Calculated properties

Q: What does HSE give for ScInSe₂ [P6₃/mmc, hexagonal]?
A: The theoretical energy gap is 0.56 eV.

Q: What does PET-OMat-S (machine-learned potential) give for LaAg₂Al [Fm3̄m, cubic]?
A: The volume is 22.3 Å³ per atom.

Experimentally, unstrained BaF2 (Fm-3m) has a volume of 19.86 Å³/atom (diffraction).
Task: estimate the PET-OMAD-S (machine-learned potential) result for cubic BaF2 [Fm-3m] (-2% biaxial strain in the (001) plane).
Answer: volume 19.1 Å³ per atom

Q: What does WC give for Heusler HfPd2Sn [Fm-3m]?
A: The DOS within ~0.2 eV of EF is 0.402 states/eV per atom and the average Fermi velocity is 5.417 10⁵ m/s.